Computed values

monoclinic ordered HfSTe₀.₂₅Se₀.₇₅ in Cm, No. 8 by rev-vdW-DF2 (remark: doubtful: it includes the strain energy of another functional's geometry) → formation energy -1.55 eV/atom
chalcopyrite MgGeP₂ by PBEsol+D3 → formation energy -0.29 eV/atom
marcasite-type FeSe2 in Pnnm by DFT (r2SCAN) → formation energy -0.30 eV/atom [expt.: formation enthalpy = -109 kJ/mol (give or take 0.052, at 298 K)]
berndtite (SnS₂) in P3̄m1, No. 164 by revPBE+D3(BJ) → formation energy -0.57 eV/atom [expt.: formation enthalpy = -153.6 kJ/mol (298 K)]
orthorhombic Th₃Co₃SnPb₂ in Amm2, No. 38 by AM05 (remark: doubtful: it includes the strain energy of another functional's geometry) → formation energy -0.38 eV/atom
monoclinic As₂Se₃ in C2/m, No. 12 by MACE-MPA-0+D3(BJ) (machine-learned potential) → formation energy -0.13 eV/atom [expt.: As2Se3 (P21/c): formation enthalpy = -85.9 kJ/mol (at 298 K, by fluorine combustion calorimetry)]
rhombohedral GeSi₁₃ in R3m, No. 160 by DFT (LDA) (remark: doubtful: it includes the strain energy of another functional's geometry) → formation energy 0.01 eV/atom
monoclinic ordered YSc₀.₅In₀.₅N₂ in C2/m, No. 12 by DFT-PBEsol → formation energy -1.39 eV/atom
Ca4IBr7 in Cm by DFT-PBEsol → formation energy -2.13 eV/atom
tetragonal ordered Mo₀.₅W₁.₅Pt₃Au₃ in I4mm, No. 107 by DFT-PBE → formation energy 0.33 eV/atom
rhombohedral AgSnTeSe in R3m, No. 160 by MACE-MPA-0 (machine-learned potential) → formation energy -0.24 eV/atom
monoclinic Li₆AsPO₈ in Pm, No. 6 by DFT-PBE (remark: doubtful: it includes the strain energy of another functional's geometry) → formation energy -2.15 eV/atom
orthorhombic ordered Hf₀.₅Zr₀.₅O₂ in Pmmn, No. 59 by MACE-MPA-0+D3(BJ) (machine-learned potential) → formation energy -3.66 eV/atom
orthorhombic Hf₂NbTi₂C₅ in Imm2, No. 44 by PET-MAD-S 1.6 (machine-learned potential) → formation energy -1.01 eV/atom
monoclinic ordered In₀.₃₇₅Ga₀.₆₂₅As in Cm, No. 8 by DFT (LDA) → formation energy -0.27 eV/atom
L10 NiZn in P4/mmm by DFT-PBE → formation energy -0.24 eV/atom
MnSnH3 in Cmcm by MACE-MPA-0 (machine-learned potential) (remark: doubtful: it includes the strain energy of another functional's geometry) → formation energy 0.17 eV/atom
cubic CrN by revPBE (remark: not the ground state; doubtful: it includes the strain energy of another functional's geometry) → formation energy -0.16 eV/atom [expt.: formation enthalpy = -28.3 kcal/mol (298 K)]
ordered Zr₀.₅Ti₀.₅SnS₄, sheet by LAK (remark: doubtful: it includes the strain energy of another functional's geometry) → formation energy -0.99 eV/atom
tetragonal Zr₂PbSiO₈ in I4̄m2, No. 119 by DFT-PBEsol → formation energy -2.56 eV/atom
cubic Ca₄Cl₅F₃ in P4̄3m, No. 215 by DFT-PBEsol → formation energy -2.82 eV/atom
tetragonal BiCuSeO in P4/nmm, No. 129 by DFT-PBE → formation energy -0.66 eV/atom
antifluorite Rh₂P by DFT (r2SCAN) (remark: doubtful: it includes the strain energy of another functional's geometry) → formation energy -0.79 eV/atom
tetragonal RhCuAl₄ in I422, No. 97 by revPBE (remark: doubtful: it includes the strain energy of another functional's geometry) → formation energy -0.41 eV/atom
Sn3SiC4 in P-43m by DFT (LDA) → formation energy 0.62 eV/atom
monoclinic ordered Hf₀.₂₅Zr₀.₅Ti₀.₂₅Si₀.₇₅Ge₀.₂₅ in Pm, No. 6 by PET-OMAD-S (machine-learned potential) → formation energy -0.90 eV/atom
trigonal ordered GaTe₀.₅Se₀.₅ in P3̄m1, No. 164, sheet, 1-layer-thick film by DFT (LDA) (remark: doubtful: it includes the strain energy of another functional's geometry) → formation energy -0.38 eV/atom
rhombohedral Ti₄NbAl₂C₃ in R3m, No. 160 by PET-MAD-S 1.6 (machine-learned potential) → formation energy -0.85 eV/atom
FeB-type TiSi by DFT (r2SCAN) → formation energy -0.80 eV/atom [expt.: formation enthalpy = -0.85 eV/atom (orthorhombic)]
orthorhombic Ni₆InSnBiSb in Pmm2, No. 25 by DFT-PBEsol → formation energy -0.10 eV/atom
orthorhombic ordered Hf₀.₇₅Ti₁.₂₅N in Amm2, No. 38 by PET-OMat-S (machine-learned potential) → formation energy -1.32 eV/atom
Sr2HfNbO6 in P21/c by SevenNet-0 (machine-learned potential) → formation energy -3.07 eV/atom